{"compound": "Rb2SiS3", "space_group": "C2/m, monoclinic", "system": "boron-for-silicon substitution, on 1 of 6 sublattice sites", "method": "r²SCAN+D3(BJ)-ATM", "remark": "doubtful", "calculated max. energy gap near EF [eV]": 2.051}
{"compound": "Ga5As4Sb", "space_group": "I-4", "system": "neutral As interstitial, 40-atom cell", "method": "r²SCAN+D4", "calculated max. energy gap near EF [eV]": 0.206, "calculated energy separation between the highest filled and lowest empty states [eV]": 0.206}
{"compound": "indium gallium zinc oxide", "space_group": "R3m, rhombohedral", "system": "lead-for-indium substitution, on 1 of 4 sublattice sites", "method": "PBEsol", "remark": "doubtful", "calculated max. energy gap near EF [eV]": 0.570, "experiment": "undoped InGaZnO4 (R-3m): band gap = 3.5 eV (single crystal)"}
{"compound": "strontium indium oxide", "space_group": "Fd-3m, cubic", "system": "nitrogen-for-oxygen substitution, on 1 of 16 sublattice sites", "method": "HSE06", "calculated max. energy gap near EF [eV]": 2.263, "calculated energy separation between the highest filled and lowest empty states [eV]": 2.263, "net magnetic moment of the simulation cell (spin only) [μ_B]": 1, "largest local magnetic moment (spin contribution) [μ_B]": 0.574, "experiment": "undoped SrIn2O4 (tunnel structure, Pnma): band gap = 3.6 eV"}
{"compound": "PbHgSSe", "space_group": "P3m1, trigonal", "system": "silver-for-lead substitution, on 1 of 9 sublattice sites", "method": "HSE06", "calculated max. energy gap near EF [eV]": 1.444, "calculated energy separation between the highest filled and lowest empty states [eV]": 0.000}
{"compound": "wolframite-type NiMoO4", "space_group": "P2/c", "system": "F substituting for O (next to 1 Mo and 2 Ni), 1 in 16", "method": "vdW-DF2", "remark": "not the ground state", "calculated max. energy gap near EF [eV]": 0.315, "calculated energy separation between the highest filled and lowest empty states [eV]": 0.000, "experiment": "undoped NiMoO4 (P2/c): band gap = 1.7 eV (polycrystal, 295 K, optical reflectance edge)"}
{"compound": "zinc orthosilicate-V", "space_group": "Imma, orthorhombic", "system": "magnesium-for-zinc substitution (site 3 of 3), on 1 of 8 sublattice sites", "method": "LDA", "calculated max. energy gap near EF [eV]": 2.564, "calculated energy separation between the highest filled and lowest empty states [eV]": 2.564, "experiment": "undoped Zn2SiO4 (willemite, R-3): band gap = 5.4 eV"}
{"compound": "strontium scandate", "space_group": "Cmcm, orthorhombic", "system": "yttrium-for-strontium substitution, on 1 of 6 sublattice sites", "method": "HSE06", "calculated max. energy gap near EF [eV]": 4.182, "calculated energy separation between the highest filled and lowest empty states [eV]": 0.000}
{"compound": "cubic double perovskite strontium aluminum niobate", "system": "arsenic-for-oxygen substitution, on 1 of 24 sublattice sites", "method": "LDA", "calculated max. energy gap near EF [eV]": 1.573, "calculated energy separation between the highest filled and lowest empty states [eV]": 0.000}
{"compound": "β-dibarium titanate", "system": "silicon-for-titanium substitution, on 1 of 4 sublattice sites", "method": "HSE06", "calculated max. energy gap near EF [eV]": 5.770, "calculated energy separation between the highest filled and lowest empty states [eV]": 5.770}
{"compound": "ordered Cd0.8Zn0.2Se0.2Te0.8", "space_group": "Cm, monoclinic", "system": "neutral vacancy on the cadmium sublattice (site 3 of 4), calculated in a cell of 30 atoms", "method": "HSE06", "remark": "doubtful: the moment doesn't fit the electron count, so bands are partly filled on this k-mesh", "calculated max. energy gap near EF [eV]": 1.362, "calculated energy separation between the highest filled and lowest empty states [eV]": 0.000, "net magnetic moment of the simulation cell (spin only) [μ_B]": 1, "largest local magnetic moment (spin contribution) [μ_B]": 0.276}
{"compound": "Ba2ZnO3", "space_group": "C2/c", "system": "C substituting for O (site 1 of 4), 1 in 12", "method": "HSE12s", "calculated max. energy gap near EF [eV]": 1.918, "calculated energy separation between the highest filled and lowest empty states [eV]": 1.918, "net magnetic moment of the simulation cell (spin only) [μ_B]": 2, "largest local magnetic moment (spin contribution) [μ_B]": 1.078}
{"compound": "ilmenite magnesium titanium trioxide", "system": "sodium-for-magnesium substitution, on 1 of 8 sublattice sites", "method": "r²SCAN+D3(BJ)", "calculated max. energy gap near EF [eV]": 3.886, "calculated energy separation between the highest filled and lowest empty states [eV]": 0.000, "experiment": "undoped MgTiO3 (R-3): band gap = 3.7 eV (298 K)"}
{"compound": "ZnAl6SnN8", "space_group": "P-42m", "method": "HSE06", "calculated max. energy gap near EF [eV]": 3.284, "calculated energy separation between the highest filled and lowest empty states [eV]": 3.284}
{"compound": "ScCuSe2", "space_group": "P3m1, trigonal", "system": "lead-for-copper substitution, on 1 of 9 sublattice sites", "method": "BEEF-vdW", "calculated max. energy gap near EF [eV]": 0.830, "calculated energy separation between the highest filled and lowest empty states [eV]": 0.000}
{"compound": "hexagonal InGaO3", "space_group": "P63/mmc", "method": "r²SCAN+rVV10", "calculated max. energy gap near EF [eV]": 2.234, "calculated energy separation between the highest filled and lowest empty states [eV]": 2.234, "experiment": "InGaO3 (β-Ga2O3 type, C2/m): band gap = 3.3 eV (approximate)"}
{"compound": "KB2TaO6", "space_group": "Pmn21, orthorhombic", "method": "r2SCAN", "calculated max. energy gap near EF [eV]": 4.253, "calculated energy separation between the highest filled and lowest empty states [eV]": 4.253}
{"compound": "SrHOCl", "space_group": "P63mc", "method": "HSE06", "calculated max. energy gap near EF [eV]": 6.588, "calculated energy separation between the highest filled and lowest empty states [eV]": 6.588}
{"compound": "ordered Rb1.5Na0.5WO4", "space_group": "P-3m1, trigonal", "system": "molybdenum-for-tungsten substitution, on 1 of 6 sublattice sites", "method": "LC-ωPBE", "calculated max. energy gap near EF [eV]": 11.95, "calculated energy separation between the highest filled and lowest empty states [eV]": 11.95}
{"compound": "ordered Mg0.25Hg0.75Se0.5Te0.5", "space_group": "Pmm2, orthorhombic", "method": "HSE06", "calculated max. energy gap near EF [eV]": 0.416, "calculated energy separation between the highest filled and lowest empty states [eV]": 0.416}
{"compound": "rhombohedral aluminum trifluoride", "system": "chlorine-for-fluorine substitution, on 1 of 24 sublattice sites", "method": "DD-RSH-CAM", "calculated max. energy gap near EF [eV]": 11.79, "calculated energy separation between the highest filled and lowest empty states [eV]": 11.79, "experiment": "undoped AlF3 (R-3c): band gap = 11.0 eV (approximate value)"}
{"compound": "ordered Mg0.5Zn0.5Se", "space_group": "Cm, monoclinic", "system": "neutral vacancy on the selenium sublattice (next to 4 Zn), biaxially strained by +0.8% in the (10-10) plane ({211} in cubic notation), cell of 32 atoms", "method": "HSE06", "calculated max. energy gap near EF [eV]": 2.184, "calculated energy separation between the highest filled and lowest empty states [eV]": 2.184}
{"compound": "2H-copper(I) aluminate", "system": "sodium-for-copper substitution, 12.5% Na doping", "method": "DD-RSH-CAM", "calculated max. energy gap near EF [eV]": 4.178, "calculated energy separation between the highest filled and lowest empty states [eV]": 4.178}
{"compound": "chalcopyrite AGS", "system": "lutetium-for-silver substitution, on 1 of 10 sublattice sites", "method": "r²SCAN+rVV10+SOC", "calculated max. energy gap near EF [eV]": 1.408, "calculated energy separation between the highest filled and lowest empty states [eV]": 0.000, "experiment": "undoped AgGaS2 (chalcopyrite, I-42d): band gap = 2.75 eV"}